Simulation summary

MgS (P6₃mc), under biaxial strain of -2.25% in the (112̄0) plane, other dimensions fixed by LDA → mean electron mass 0.24 m_e
ScNbO4 (P-4m2) by PBE → computed band gap 1.90 eV; vs measured: ScNbO4 (P2/c): optical gap 4.8 eV (from a fit with excitons, not a Tauc plot, at room temperature, by diffuse reflectance, on a powder)